DFT results

Ga2AlSb2P (space group Imm2)
functional: PBEsol
mean electron mass: 0.25 electron masses

ScAu6Zn (space group P4/mmm)
functional: SevenNet-l3i5 (machine-learned potential)
elastic constant C11: 135.7 GPa
elastic constant C12: 119.4 GPa
elastic constant C13: 117.5 GPa
elastic constant C33: 146.3 GPa
elastic constant C44: 4.03 GPa

Li2SOH2 (space group Pm)
functional: BEEF-vdW
calculated band gap: 3.90 eV

Rb4Mg2SnSi (space group Amm2), on the lattice of Cs4Mg2SnSi
functional: evGW@r2SCAN
calculated smallest direct gap: 0.667 eV

Sr2CdH6 (space group P-3m1), using the Sr2MgH6 cell parameters
functional: mBEEF
calculated smallest direct gap: 2.042 eV

Pb7SnS6Se2 (space group P2/m), (100)-plane biaxial strain: -1.5%
functional: LDA
remark: doubtful: the gap is so narrow that the bands may be crossed or inverted
calculated smallest direct gap: 0.031 eV

TaGeW2Si2 (space group Amm2)
functional: HSE06
calculated band gap: 0.00 eV

ZrTi5AlSb2 (space group Amm2)
functional: PBEsol
density of states within about 0.2 eV of the Fermi level: 0.474 states/eV per atom

Co3Pt4Cu (space group P4/mmm)
functional: EAM (force field)
shear modulus (Hill average): 63.16 GPa
Young's modulus (Hill average): 173.2 GPa
elastic constant C11: 328.5 GPa
elastic constant C12: 156.6 GPa
elastic constant C13: 202.0 GPa
elastic constant C33: 249.6 GPa

Ta3MoN2 (space group P3m1)
functional: MS1
volume: 13.0 Å³ per atom

MgAsP (space group Pna2_1)
functional: WC
mean electron mass: 0.47 electron masses

Mg4Pt2GaPb (space group P-6m2)
functional: MACE-MPA-0 (machine-learned potential)
remark: without LO-TO splitting
top optical phonon: 312 cm⁻¹

Ba2AuN (space group R3m)
functional: r²SCAN
calculated smallest direct gap: 1.063 eV

C8H2Br4O4 (space group C2/m)
functional: HSE06+D3(BJ)
calculated band gap: 4.27 eV

Ti4Al3 (space group P6/mmm), +2% uniaxial strain parallel to [11-20]
functional: HSE06
calculated band gap: 0.00 eV

gallium antimonate (space group P2/c)
functional: r²SCAN
energy of formation: -1.84 eV per atom

Y5CoPd4 (space group P4/mmm)
functional: PET-OMat-S (machine-learned potential)
remark: without LO-TO splitting
top optical phonon: 187 cm⁻¹

MgGaAlS3Se (space group Cm)
functional: SOGGA
energy relative to the P1 order: 15.77 meV/atom

Sr2LiAuP2 (space group Pmm2)
functional: PET-MAD-S 1.6 (machine-learned potential)
shear modulus (Hill average): 34.35 GPa
Young's modulus (Hill average): 84.64 GPa
Poisson's ratio (Hill average): 0.232
longitudinal speed of sound in a polycrystal: 4.297 km/s
transverse speed of sound in a polycrystal: 2.538 km/s
elastic Debye temperature: 294.8 K

TiWCo9Cu (space group R3m), -0.75% uniaxial strain parallel to [1-100]
functional: PBEsol
volume: 11.0 Å³ per atom

MnAu5 (space group Pmmn), (100)-plane biaxial strain: -2.4%
functional: SevenNet-0 (machine-learned potential)
energy relative to the unstrained cell: 3.117 meV/atom
mean in-plane stress, positive in tension: -1.224 GPa

magnesium iron hydride (space group Fm-3m), [110], [001] shear strain component = +6.75%
functional: PBEsol
lowest optical phonon at the zone centre (negative if imaginary): 186.0 cm⁻¹

MgCd2Hg2S5 (space group R3m)
functional: revTPSS
mean electron mass: 0.09 electron masses

V4HfSiN2 (space group P-6m2)
functional: LDA
calculated band gap: 0.00 eV

Mo4S3SeTe4 (space group P3m1), (0001)-plane biaxial strain: -1.5%
functional: rev-vdW-DF2
energy relative to the unstrained cell: 6.631 meV/atom
mean in-plane stress, positive in tension: -3.230 GPa

MnFeRhGe (space group F-43m)
functional: PET-OMat-S (machine-learned potential)
remark: without LO-TO splitting
top optical phonon: 240 cm⁻¹

SrCoF6 (space group R-3m)
functional: LDA+U
net moment: 0.63 μB per atom

Mo4V5CrCo2 (space group C2/m)
functional: r²SCAN
volume: 13.3 Å³ per atom

Hf4InC3 (space group P6_3/mmc)
functional: PBEsol
energy of formation: -0.93 eV per atom

SbAlCl6 (space group C2/m), +1% biaxial strain in the (010) plane
functional: HSE06+D3
volume: 32.5 Å³ per atom

C9Fe3O9Te2 (space group P-1), at 0.5 GPa
functional: r2SCAN+rVV10
lattice constant a: 6.751 Å
lattice constant b: 9.068 Å
lattice constant c: 12.74 Å
density: 3.102 g/cm³
mean distance to the nearest neighbour: 1.344 Å
shortest distance from Fe to its first shell of neighbours: 1.732 Å
experiment: C9Fe3O9Te2 (P-1): a = 6.947 Å (crystal structure determination, on the paper's own axes)

TiSn3S7Se (space group R3m), -2% uniaxial strain parallel to [0001]
functional: MVS
calculated band gap: 1.01 eV